crystal; symmetry; system; theory; remark; result; experiment
VGaLiS₄; Imma; -; DFT (PBE); -; net spin moment 0.1 Bohr magnetons per atom; -
ordered Al₀.₅In₁.₅O₃; R3; -; DFT (PBE); -; "unit cell dimension a 5.392 Å; c-axis lattice parameter 14.26 Å; density 6.485 g/cm³; mean distance to the closest neighbouring atom 2.017 Å; shortest bond length from O to its first coordination sphere 1.935 Å; maximum first-shell O–neighbour separation r_max 2.309 Å"; -
hafnium(IV) silicate (HfSiO₄); Fmmm; -; DFT-LDA; -; me* 1.14 m₀; -
Sn₂CuAu; Imm2; +1% biaxial strain in the (010) plane; DFT (PBEsol); -; "unit cell dimension a 4.269 Å; b 20.97 Å; c-axis lattice parameter 7.423 Å; density 9.956 g/cm³; mean distance to the closest neighbouring atom 2.647 Å; shortest bond length from Au to its first coordination sphere 2.610 Å"; -
BP; Fmm2; -; rev-vdW-DF2; -; atomic volume 17 Å³/atom; BP (F-43m): volume = 11.68 Å³/atom (diffraction)
SnTiPbBaO₆; F4̄3m; -; GW (G₀W₀@PBE); -; theoretical electronic band gap 3.8 eV; -
TiCrO3; R32; -; DFT (PBE); doubtful; "electronic density of states near the Fermi level (within about 0.2 eV) 0.284 states/eV per atom; spin polarization ratio near the Fermi energy -84.25 %"; -
4H-SiC; P63mc; +0.5% uniaxial strain along [0001]; DFT (PBEsol); -; static relative permittivity 11; unstrained SiC (4H, P63mc): static permittivity = 9.7 (300 K)
Pb2Sn2S3Se; R3m; -; r2SCAN meta-GGA; doubtful: it includes the strain energy of another functional's geometry; formation energy from the elements -0.5 eV atom⁻¹; -
Zr5NbN6; P-3m1; -; DFT (PBE); -; atomic volume 12 Å³/atom; -
Ti2Si3C5; P3m1; at 4 GPa; r2SCAN meta-GGA; -; me* 0.68 m₀; -
t-platinum dibismuthide; -; +2.4% biaxial strain in the (0001) plane, other dimensions held; DFT (PBE); -; "electronic density of states near the Fermi level (within about 0.2 eV) 0.464 states/eV per atom; average in-plane stress (tensile positive) 2.478 GPa"; -
HfRu₂CaO₆; R32; -; DFT (PBE); -; "unit cell dimension a 5.662 Å; c-axis lattice parameter 12.15 Å; density 7.633 g/cm³; mean distance to the closest neighbouring atom 2.040 Å"; -
Cu₂CaSrO₄; P4/mmm; -; DFT (PBE); -; formation energy from the elements -1.7 eV atom⁻¹; -
ReMoS₂Se₂; -; two-dimensional crystal, +0.8% biaxial strain in its plane; DFT (PBEsol); -; electronic density of states near the Fermi level (within about 0.2 eV) 0.563 states/eV per atom; -
wurtzite magnesium telluride; P6₃mc; started as Cmc21; DFT (PBE); -; ΔE relative to the WZ phase 0.00 meV per atom; -